| Compound | Symmetry | System | Functional | Remark | Result | measured |
|---|---|---|---|---|---|---|
| InGaSb2 | P3m1 | -3.6% biaxial strain in the (10-10) plane, other dimensions held | MACE-MPA-0 (machine-learned potential) | - | E_strained − E_unstrained 29.94 meV per atom; direction-averaged in-plane stress σ_ip (positive for tension) -4.364 GPa | - |
| W3MoSi8 | C2/m | - | MACE-MPA-0 (machine-learned potential) | - | G_H 196.0 GPa; Young's modulus E in the Hill approximation 481.3 GPa | - |
| Co2CuAg | P3m1 | - | PET-OMat-S (machine-learned potential) | - | elastic constant C44 38.50 GPa; ν_H 0.334; speed of sound (longitudinal, polycrystalline) 4.779 km s⁻¹; transverse sound velocity v_t of the polycrystalline aggregate 2.385 km s⁻¹; Debye temperature derived from elastic moduli 339.1 K | - |
| RuRhAl2 | Pm | - | WC | - | mean density of states in a window of roughly ±0.4 eV centred on E_F 0.344 states/eV per atom | - |
| VCo3N | Pm-3m | - | LAK | doubtful: it includes the strain energy of another functional's geometry | E_f 0.12 eV per atom | - |
| InAuP2O6 | C2 | - | MACE-MPA-0+D3(BJ) (machine-learned potential) | - | lowest optical phonon frequency at Γ (imaginary shown as negative) -71.24 cm^-1 | - |
| SiO2 | P4_12_12 | at 4 GPa | SevenNet-0 (machine-learned potential) | - | volume 12.7 Å3/atom | SiO2 (P41212) at ambient pressure: volume 14.11 Å³/atom (10 K, diffraction) |
| CdMnTi2O6 | R-3 | R-3 order with 0% unlike pairs | PBE+rVV10L+U | not the ground state | maximum local spin moment 4.582 μB | - |
| Cd3Pb2Se4Te | Cm | - | PET-OMat-S (machine-learned potential) | - | E_f -0.48 eV per atom | - |
| TaZr2N3 | I4/mmm | - | PET-OMat-S (machine-learned potential) | - | lowest optical phonon frequency at Γ (imaginary shown as negative) 44.75 cm^-1 | - |
| ScGe2SbTe5 | P3m1 | +1% uniaxial strain along [1-100], other dimensions held | rev-vdW-DF2 | - | mean nearest-neighbour (NN) spacing 2.933 angstrom; d_min(Sc–first shell) 2.890 angstrom; longest Sc–neighbour distance in the first coordination sphere 3.040 angstrom | - |
| TaVCN | P4/mmm | - | r2SCAN | - | E_f -0.86 eV per atom | - |
| Pb3HfZr2Se9 | P3m1 | at 4 GPa | PET-OMat-S (machine-learned potential) | - | volume 28.1 Å3/atom | - |
| SiS2 | P6_222 | - | GLLB-SC | - | CBM effective mass 0.35 m0 | - |
| PdTe2 | P-3m1 | at 1.5 GPa | r2SCAN | - | lattice parameter along the a axis 4.048 angstrom; unit-cell edge length c 5.152 angstrom; ρ 8.213 g/cm³; mean nearest-neighbour (NN) spacing 2.711 angstrom; d_min(Te–first shell) 2.711 angstrom; longest Te–neighbour distance in the first coordination sphere 2.711 angstrom | PdTe2 (Cd(OH)2 (C6) type, P-3m1) at ambient pressure: density 8.33 g/cm³ (single crystal, pycnometry); PdTe2 (P-3m1) at ambient pressure: a = 4.024, c = 5.113 Å (113 K, diffraction) |
| Be4TeO7 | F-43m | - | PBEsol | - | CBM effective mass 0.31 m0 | - |